Calculated properties

Compound; Symmetry; System; expt.; Method; Remark; Calculated band gap [eV]
GaMo2C MAX phase; P63/mmc; -1% uniaxial strain along [1-100]; unstrained GaMo2C (P63/mmc): band gap = 0 eV (a metal, no gap); DFT-PBEsol; -; 0.0
AuBa2O4; I4/mmm; -; -; DFT-PBEsol; -; 0.0
Zn2TaMg; Fm-3m; -; -; HSE12; -; 0.0
Al5P2AsSb2; R3m; -2% biaxial strain in the (0001) plane; -; HISS+SOC; -; 0.6
AlGaBP3; C2221; on the lattice of GaAlBAs3; -; DD-RSH-CAM; -; 2.1
SiF3; Fm-3m; -; -; DFT-r2SCAN; -; 4.6
Cr2MoV3W2; I4mm; -; -; DFT-r2SCAN; -; 0.0
RuZrI6; P31m; -; -; DD-r2SCANH; -; 2.7
AlGa2P3; I-4m2; +1% biaxial strain in the (001) plane; -; DFT-PBEsol; -; 1.4
AlGaAsSb; Pmm2; -; -; M06-SX; -; 0.9
La2PdCuAl4; Amm2; -; -; DFT-HSE06; -; 0.0
Cd2PbRb2Se4; C2/m; +3% uniaxial strain along [010], other dimensions held; -; DFT-HSE06; -; 2.0
TlRuSr2O6; Fm-3m; -; -; LDA (VWN); not the ground state; 0.0
Rh2Cr; Immm; -; -; DFT-HSE06; "not the ground state; doubtful"; 0.0
TiHfGe2C4; P3m1; on the lattice of HfTiSi2C4; -; DFT-HSE06; -; 2.0
CaK2Br4; C2/m; -; -; DFT-HSE06; -; 5.4
BaCe2Se3; P-3m1; -; -; DFT-PBEsol; -; 0.0
PtPdH6; R-3; +0.8% biaxial strain in the (10-10) plane; -; DFT-r2SCAN; -; 0.0
LaGeNO2; Imma; -; -; DFT-HSE06; -; 2.2
3C-AlN; -; -1% biaxial strain in the (001) plane; unstrained AlN (zinc blende, F-43m): band gap = 5.34 eV (indirect); DFT-r2SCAN; -; 3.9
InAg6Sb; P-6m2; -; -; OFR2; -; 0.0
In2ZnCu2Se5; Cm; -; -; AM05+U; doubtful: so small a gap may close between the k-points; 0.1
Ag3H2F; Immm; at 1.5 GPa; -; r2SCAN+SOC; -; 0.0
SiGe; P-6m2; -; Si0.5Ge0.5 (alloy, amorphous): optical gap = 1.43 eV (film, hydrogenated a-Si,Ge:H, about 50 at.% Ge, magnetron sputtered, Tauc plot); M06-SX; -; 0.8